Simulation summary

| Formula | Symmetry | System | Method | Remark | Result | observed |
|---|---|---|---|---|---|---|
| potassium aurate | C2/m | - | DFT (r2SCAN) | - | reciprocal of the direction-averaged inverse hole effective mass 1.653 mₑ; median optical transition energy 6.316 eV | - |
| SSeW | R3m | +1% biaxial strain in the (0001) plane | r²SCAN+D3(BJ) | without LO-TO splitting | highest-frequency Γ mode without LO–TO splitting 420 cm-1 | SSeW (Janus 2H-type monolayer, P3m1): highest zone-centre phonon = 423 cm⁻¹ (monolayer, 10 K, Raman) |
| GaAl2BN4 | I-42m | - | PET-OMAD-S (machine-learned potential) | - | bulk modulus 221 GPa | - |
| GeTa | I4_1/amd | - | DFT (r2SCAN) | - | atomic volume 16.5 A^3/atom | - |
| AlCuInLiTe4 | I-4 | +2% uniaxial strain along [110] | DFT-PBEsol | doubtful | total (electronic + ionic) dielectric constant 11.3 | - |
| In2O3 | R-3 | +2.25% shear strain between [11-20] and [1-100] | GW (G0W0@HSE06) | - | computed band-gap energy 3.01 eV | unstrained In2O3 (Ia-3): band gap = 2.8 eV (indirect) |
| V3Nb3Pt2 | Pmm2 | - | MACE-MPA-0 (machine-learned potential) | without LO-TO splitting | highest-frequency Γ mode without LO–TO splitting 269 cm-1 | - |
| Pd2Ti3W | Cmmm | at 3 GPa | PET-MAD-S 1.6 (machine-learned potential) | without LO-TO splitting | highest-frequency Γ mode without LO–TO splitting 274 cm-1 | - |
| CaPdGa2Pb | I4mm | - | PET-OMat-S (machine-learned potential) | - | lowest optical-branch frequency at the BZ center (negative for an imaginary mode) 51.45 cm-1 | - |
| AlGa3In2P6 | P1 | - | r²SCAN+D3(BJ)-ATM | doubtful | electron band mass 0.14 mₑ | - |
| Co2GeS4 | I-42m | - | r²SCAN+rVV10 | - | computed min. direct gap 1.235 eV | - |
| AlFeH6 | R-3 | - | DFT (LDA) | - | density of states within about 0.2 eV of the Fermi energy 0.546 states/eV per atom; DOS spin polarization near E_F -100 %; largest local magnetic moment (spin contribution) 0.817 Bohr magnetons | - |
| MgNaO2Rb | C2/c | +1.5% biaxial strain in the (001) plane | TM | - | atomic volume 16.1 A^3/atom | - |
| BePb3S2Te2 | R3m | - | AK13 | - | electron band mass 1.14 mₑ | - |
| Mn3Pb | P4mm | - | hybrid DFT (HSE06) | - | C33 106.2 GPa; C44 35.79 GPa; ω_max(Γ) of the simulation cell 179.2 cm-1; largest local magnetic moment (spin contribution) 4.506 Bohr magnetons; isotropic Poisson ratio (VRH) 0.239; longitudinal acoustic velocity (polycrystalline average) 3.654 km s⁻¹ | - |
| Si2Sn | Imma | - | DFT (r2SCAN) | - | atomic volume 24.3 A^3/atom | - |
| AgSn4 | Ccce | - | DFT (r2SCAN) | without LO-TO splitting | highest-frequency Γ mode without LO–TO splitting 136 cm-1 | - |
| lithium orthoniobate | I4/mmm | +1.5% biaxial strain in the (110) plane, other dimensions held | DFT (LDA) | - | E_strain 2.813 meV/atom; mean biaxial stress (tension positive) 4.353 GPa | - |
| ordered InP0.4As0.6 | I-4m2 | - | r²SCAN-L | doubtful: the gap is so narrow that the bands may be inverted | electron band mass 0.02 mₑ | - |
| CsGaSe4Zn2 | I222 | - | TM | - | electron band mass 0.26 mₑ | - |
| Cl3HgILi2 | P1 | - | DFT-PBEsol | - | ΔH_f -1.25 eV per atom | - |
| Al2MgSe4 | I-42m | - | DFT (r2SCAN) | - | C33 54.85 GPa; C44 23.27 GPa; isotropic Poisson ratio (VRH) 0.285; longitudinal acoustic velocity (polycrystalline average) 4.324 km s⁻¹; v_t (polycrystal) 2.373 km s⁻¹; θ_D from the mean sound velocity 268.5 K | - |
| SrY2F8 | C2/m | -0.5% uniaxial strain along [001] | HISS | - | computed min. direct gap 10.62 eV | - |
| CHfN2Ti2 | Imm2 | - | HSE03 | - | atomic volume 10.4 A^3/atom | - |
| O3Pb2Zn | Immm | - | DFT (r2SCAN) | - | atomic volume 15.5 A^3/atom | - |
| ordered Hf0.75Zr0.25GeSb | I4mm | at 2 GPa | DFT (r2SCAN) | - | change in cell volume -1.804 % | - |
| Hf3NbSn2 | Amm2 | - | DFT (r2SCAN) | - | density of states within about 0.4 eV of the Fermi energy 0.729 states/eV per atom; ω_max(Γ) of the simulation cell 189.7 cm-1; E_mix (ref. Nb2Sn and Hf2Sn, both I4/mmm) 31.51 meV/atom | - |
| Bi2CaHfO6 | R3 | -2.4% biaxial strain in the (0001) plane | BEEF-vdW | - | computed min. direct gap 3.296 eV | - |
| Si3Ti2V | Amm2 | at 12 GPa | DFT (r2SCAN) | - | maximum first-shell bond length around titanium 2.819 Å; change in cell volume -6.496 % | - |
| La2TaNb3Au4 | C222 | on the lattice of La2TaNb3Ir4 | DFT (r2SCAN) | - | lowest optical-branch frequency at the BZ center (negative for an imaginary mode) -89.69 cm-1 | - |
| Al3As2P | I4/mmm | - | DFT-PBEsol | - | density of states within about 0.2 eV of the Fermi energy 0.381 states/eV per atom | - |
| RbK2ReO4 | I-4 | +1.6% biaxial strain in the (001) plane | SevenNet-0 (machine-learned potential) | - | atomic volume 20.9 A^3/atom | - |